Within SCAN, CdGeAs2 (Aem2) is found to have a computed electronic band gap of 0.00 eV. Experimentally, CdGeAs2 (I-42d) has a band gap of 0.57 eV.
TiVSi2 (Cmmm) (on the lattice of HfTiSi2) was studied in DFT-PBE, where its density of states within about 0.2 eV of the Fermi energy equals 0.868 states/eV per atom.
BiCs3 (Fm-3m) (on the lattice of Cs3Sb) was studied in DFT-PBE, where its CBM effective mass equals 0.12 m_e.
Within WC, CaCd2P2 (P-3m1) (+1.6% uniaxial strain along [11-20]) is found to have a computed min. direct gap of 0.771 eV. Experiment gives unstrained CaCd2P2 (P-3m1) a band gap of 1.58 eV (powder, photoluminescence).
Within GFN1-xTB (tight binding), SnGeC14 (P-4m2) (-1% biaxial strain in the (001) plane) is found to have a volume per atom of 7.2 Å3/atom.
Within rigid-ion Morse (force field), orthorhombic TiBaO3 (remark: doubtful) is found to have a volume per atom of 12.8 Å3/atom. When it is measured, the volume is 12.87 Å³/atom (diffraction).
ScYN2 (P4/mmm) was studied in DFT-PBE, where its volume per atom equals 13.2 Å3/atom.
NiTi2TaSi4 (Pm) was studied in DFT-PBEsol (remark: doubtful: the average over energy may be far from the value at the Fermi level itself, and can even change the other way), where its density of states within about 0.2 eV of the Fermi energy equals 0.510 states/eV per atom.
Within DFT-PBE, Ge3C (P63mc) is found to have a formation energy from the elements of 0.58 eV atom⁻¹.
Within DFT (LDA), delta′-Al3Li (Pm-3m) (+1.5% uniaxial strain along [111]) is found to have a volume per atom of 15.8 Å3/atom.
Pb6SSe3Te2 (Pm) (-3% uniaxial strain along [001]) was studied in DFT-PBEsol, where its a equals 7.657 Å, its lattice parameter b equals 4.418 Å, its unit-cell edge length c equals 10.39 Å, its density ρ equals 8.354 g/cm^3, its average nearest-neighbor distance equals 3.041 Å and its shortest bond length from Se to its first coordination sphere equals 3.034 Å.
Within DFT-PBEsol, a 2D slab of MoTiTe4 is found to have an a of 3.278 Å, a lattice parameter b of 6.436 Å, an average nearest-neighbor distance of 2.730 Å, a separation of the outermost nuclei along the surface normal of 4.184 Å, a shortest bond length from Ti to its first coordination sphere of 2.720 Å and a longest Ti–X distance (X = first-shell neighbor) of 3.278 Å.
Within DFT-PBEsol, ScAlO3 (Cm) (-1.2% uniaxial strain along [001]) is found to have a longest O–X distance (X = first-shell neighbor) of 2.143 Å and a strain averaged over the two transverse directions of 0.374 %.
VHf2TaC2 (Cm) was studied in PET-OMAD-S (machine-learned potential) (remark: without LO-TO splitting), where its ω_max(Γ) equals 665 1/cm.
Within DFT-PBE, SnCs4PI3 (P-6m2) (+1.5% uniaxial strain along [0001], other dimensions held) is found to have an average nearest-neighbor distance of 3.515 Å, a shortest bond length from Cs to its first coordination sphere of 3.553 Å and a longest Cs–X distance (X = first-shell neighbor) of 4.365 Å.
Al4NiRhIr2 (P4mm) (+2.25% biaxial strain in the (001) plane, other dimensions held) was studied in DFT-PBEsol, where its density of states within about 0.2 eV of the Fermi energy equals 0.415 states/eV per atom.